Computed values

Measurements on ScIr (Pm-3m) find a volume of 16.48 Å³/atom (diffraction).
Q: What does DFT-LDA give for CsCl-type ScIr?
A: The average volume per atom is 15.8 Å3/atom.

Experiment gives CeCu2Si2 (I4/mmm) an ordered moment of 0.1 μB (ThCr2Si2 type, for Ce, A-type, slight Si excess, spin-density wave, approximate).
Task: estimate the r²SCAN+rVV10 result for tetragonal cerium copper silicide CeCu2Si2 (I4/mmm).
Answer: spin moment of cerium 0.78 μB

Experimentally, Si (Fd-3m) has a band gap of 1.1 eV (bulk).
Task: estimate the GLLB-SC result for diamond cubic Si (Fd-3m) (using the r²SCAN-relaxed structure).
Answer: computed Eg 1.06 eV

As measured, CdSnP2 (I-42d) has a band gap of 1.17 eV (chalcopyrite, 298 K, direct).
Task: estimate the r²SCAN+rVV10 with independent particles and r²SCAN+rVV10's gap, where absorption reaches 1 per μm result for CdSnP2 chalcopyrite (using the r2SCAN-rVV10 relaxed structure).
Answer: computed optical (excitonic) gap 0.97 eV